Calculated properties

| compound | space group | case | functional | remark | result | lab value |
|---|---|---|---|---|---|---|
| Al2NP | R3m | under biaxial strain of -1.5% in the (0001) plane | CHGNet 0.3.0 (machine-learned potential) | doubtful: it relaxed to a cell whose proportions differ from the given one's by over 8% | V/N 14.8 Å^3/atom | - |
| Sc4YN5 | I4/mmm | ε_[001] = -0.5%, uniaxial | PBEsol | - | V/N 11.8 Å^3/atom | - |
| PbSe | Cmcm | - | LDA | doubtful: it includes the strain energy of another functional's geometry | ΔH_f -0.46 eV atom⁻¹ | PbSe (Fm-3m): formation enthalpy -98.5 kJ/mol, or -0.51 eV/atom (298.15 K, mean of electrochemical cell and calorimetry values) |
| tetragonal rutile SnO2 | - | +1.6% [001] uniaxial strain, lateral dimensions fixed | rigid-ion Morse (force field) | without LO-TO splitting | highest-frequency Γ mode without LO–TO splitting 842 cm⁻¹ | unstrained SnO2 (rutile (cassiterite), P42/mnm): highest zone-centre phonon 773 cm⁻¹ (Raman) |
| TaReMo2P4 | Pmm2 | - | PET-MAD-S 1.6 (machine-learned potential) | - | V/N 14.6 Å^3/atom | - |
| Ga3P2As | Imm2 | constrained to the In3P2As lattice | PET-OMat-S (machine-learned potential) | - | Hill shear modulus 31.41 GPa; Hill-averaged Young's modulus 58.68 GPa; Poisson's ratio from the Hill-averaged bulk and shear moduli -0.066; longitudinal acoustic velocity (polycrystalline average) 4.119 km s⁻¹; transverse elastic wave velocity in the polycrystal 3.001 km s⁻¹; Debye temperature from elastic constants 319.6 K | - |
| 2H delafossite CuInO2 | - | ε_[0001] = +3%, uniaxial | PBEsol | - | length of lattice vector a 3.271 Å; lattice parameter c 11.88 Å; density 6.344 g/cm^3; average nearest-neighbour interatomic distance 1.940 Å; shortest bond length from O to its first coordination sphere 1.856 Å; distance from oxygen to the furthest atom in its first coordination sphere 1.856 Å | - |
| Ta3WC4 | R-3m | ε_[0001] = +1%, uniaxial | PBEsol | - | V/N 10.8 Å^3/atom | - |
| SrCaHfNbO6 | F-43m | - | revTPSS | - | D(E) averaged from about 0.2 eV below to about 0.2 eV above E_F 0.218 states/eV per atom | - |
| WSeS | P-3m1 | ε_[1-100] = +1.2%, uniaxial | PET-OMat-S+D3(BJ) (machine-learned potential) | - | strain energy 1.622 meV atom⁻¹; uniaxial stress (tension positive) 2.310 GPa | - |
| WMoS2Se2 | Pm | under biaxial strain of +2% in the (001) plane | rev-vdW-DF2 | - | V/N 19.9 Å^3/atom | - |
| TlCrF3 | P4/mmm | constrained to the KCrF3 lattice | PBEsol | - | average nearest-neighbour interatomic distance 2.232 Å; mean distance between the thallium site and the 12 closest atoms 2.915 Å | - |
| TiO2 | Fd-3m | under biaxial strain of -2.4% in the (001) plane | LAK | - | V/N 24.6 Å^3/atom | unstrained TiO2 (P42/mnm): volume 10.41 Å³/atom (diffraction) |
| LaCu2Sn2 | P4/nmm | ε_[001] = +4.5%, uniaxial | PBE | - | computed band-gap energy 0.00 eV | - |
| trigonal LiNbO3 | - | - | LDA | - | computed minimum vertical band gap 3.484 eV | smallest direct gap 3.8 eV (single crystal, optical absorption) |
| δ′-NbN | - | - | PET-MAD-S 1.6 (machine-learned potential) | - | V/N 10.7 Å^3/atom | volume 10.55 Å³/atom (diffraction) |
| GaBNP | P3m1 | - | PBEsol | - | V/N 11.7 Å^3/atom | - |
| klockmannite CuSe | - | ε_[0001] = +1%, uniaxial | PBEsol | - | V/N 19.7 Å^3/atom | unstrained CuSe (P63/mmc): volume 19.31 Å³/atom (diffraction) |
| TaNbO5 | C2/m | -2.4% uniaxial strain along [010] | PBEsol | - | directional harmonic mean hole mass ⟨1/m_h*⟩⁻¹ 1.822 mₑ; strain energy 11.30 meV atom⁻¹; uniaxial stress (tension positive) -9.014 GPa | - |
| Sr3EuSi8 | R32 | - | HSE06 | - | maximum site-projected spin moment 6.937 μB | - |
| InAlO3 | R32 | - | PBEsol | doubtful | directional harmonic mean hole mass ⟨1/m_h*⟩⁻¹ 1.727 mₑ | - |
| Cr3TiSi4 | R3 | - | LAK | - | D(E) averaged from about 0.2 eV below to about 0.2 eV above E_F 0.480 states/eV per atom | - |
| ZrO2 | Ccce | constrained to the TiO2 lattice | PBEsol | - | relative permittivity ε_r (electronic contribution, averaged over directions) 5.648; directionally averaged long-wavelength refractive index 2.377 | unstrained ZrO2 (phase not stated): electronic permittivity 4.8 (refractive index squared), refractive index 2.19 (average index) |
| ZrTiC2 | Pmmn | - | PET-OMAD-S (machine-learned potential) | doubtful: it relaxed to a cell whose proportions differ from the given one's by over 8% | Hill shear modulus 146.0 GPa; Hill-averaged Young's modulus 358.5 GPa | - |